Computed values

rhombohedral ordered MgAl0.5In1.5S4 in R-3m, #166 was studied in LDA, where its computed E_gap equals 1.4 eV.
monoclinic hafnia (010) (10.3 Å slab) was studied in PBEsol, where its mean nearest-neighbor separation equals 2.031 Å, its height difference between the highest and lowest nuclei in the film equals 9.360 Å and its minimum interatomic distance equals 1.918 Å.
A N-for-C substitution (N_C) in vanadium aluminum carbide MAX phase in P63/mmc, #194 (1 out of 8) was studied in PBEsol, where its ΔE_sub equals -1.4 eV.
Within PBEsol, orthorhombic magnesium germanium nitride (010) (10.0 Å slab) is found to have an ionisation energy of 5.5 eV.
Within PET-OMat-S (machine-learned potential), a neutral Ni antisite on the Si site (NiSi) in tetragonal nickel disilicide in I4/mcm, #140 (biaxially strained by +0.8% in the (001) plane, supercell of 24 atoms, silicon-rich) is found to have a formation energy E_f of 0.2 eV.
Within LDA, tetragonal ordered Zr0.5Ti0.5S (110) in P4mm, #99 (4.9 Å slab) is found to have a DOS within ~0.2 eV of E_F of 0.683 states/eV per atom.
The (100) surface of beta-Ga2O3 in C2/m (11.8 Å film) was studied in LDA, where its mean nearest-neighbor separation equals 1.851 Å, its height difference between the highest and lowest nuclei in the film equals 9.939 Å and its minimum interatomic distance equals 1.817 Å.
An Al-for-Zn substitution (AlZn) (site 2 of 2) in 4H-zinc sulphide (+1.6% (0001) epitaxial strain, dopant fraction 1/16) was studied in PBEsol, where its lattice parameter a equals 3.847 Å, its unit-cell edge length c equals 12.31 Å, its mean dopant–neighbour distance over the 4 closest atoms equals 2.302 Å and its per-atom volume change ΔV/V_0 equals 0.199 %.
Within HSE06, a N-for-O substitution (NO) in rhombohedral cesium iodate in R3m, #160 (1 out of 27) (remark: doubtful) is found to have a computed largest gap near E_F of 2.511 eV. Experimentally, undoped CsIO3 (R3m) has a band gap of 4.2 eV (powder).
Cr3Fe2 in C2/m was studied in LDA (remark: doubtful), where its magnetic moment equals 0.7 μ_B/atom.
Within PBE0@PBE, Sb2Sn2O7 in Fd-3m is found to have a computed E_gap of 3.8 eV.
Within PBE, monoclinic Li2CrO3 (001) in C2/c, #15 (4.7 Å slab) is found to have a maximum local spin moment of 1.847 μB.
orthorhombic titanium orthosilicate in Cmmm, #65 was studied in LDA, where its average volume per atom equals 9 Å^3/atom.
Within r²SCAN, a Sn-for-Si substitution (SnSi) (site 1 of 2) in monoclinic ordered Ge0.25Si0.75O2 in C2, #5 (1 out of 6) (remark: doubtful) is found to have a ΔE_sub of 5.0 eV.
A N-for-O substitution (NO) in hexagonal YAgO2 in P63/mmc, #194 (1 out of 16) was studied in SevenNet-0 (machine-learned potential), where its ΔE_sub equals 4.5 eV.
A 2D sheet of ordered GeI0.5Br1.5 was studied in PET-OMAD-S (machine-learned potential) (remark: doubtful: the cell and its end members may not have kept one structure), where its mixing energy relative to isostructural GeI2 and GeBr2 sheets equals 1.079 meV/atom.
A neutral O monovacancy (VO) (next to 2 Sn) in tetragonal Ba2ZrSnO6 in P4/mmm, #123 (30-atom cell, μ_i = μ_i(pure element)) was studied in PBE (remark: doubtful: it includes the strain energy of another functional's geometry), where its formation energy E_f equals 4.0 eV.
Within r²SCAN+D3(BJ), monoclinic Ga3Te2Se in C2/m, #12 is found to have a formation energy per atom of -0.5 eV atom⁻¹.
Within LAK, rhombohedral ordered PbSe0.5Te0.5 (11-20) in R-3m, #166 (8.9 Å slab) is found to have an electron affinity χ of 3.6 eV.
Within HSE06, Sc2Al3InN6 in Cm (remark: doubtful: it includes the strain energy of another functional's geometry) is found to have an energy relative to the composition-weighted average of Sc5InN6 and Al5InN6 in their C2/m forms of 98.71 meV/atom.
tetragonal ordered Sn0.5Si0.25Ge0.25O2 in I-4, #82 was studied in PBE+D3, where its average electron effective mass equals 0.19 m₀.
Within r²SCAN, wurtzite aluminium phosphide (10-10) in P63mc, #186 (10.0 Å slab) is found to have a surface energy σ of 0.9 J/m^2.
Within SevenNet-0 (machine-learned potential), bcc indium (001) (13.3 Å slab) is found to have a surface energy σ of 0.3 J/m^2. As measured, In (phase not stated) has a mean surface energy of 0.674 J/m² (high temperature, printed temperature unit doubtful).
Within HSE06@PBE, tetragonal GaAl2As3 (100) in I-4m2, #119 (6.0 Å slab) is found to have an ionisation energy of 5.6 eV.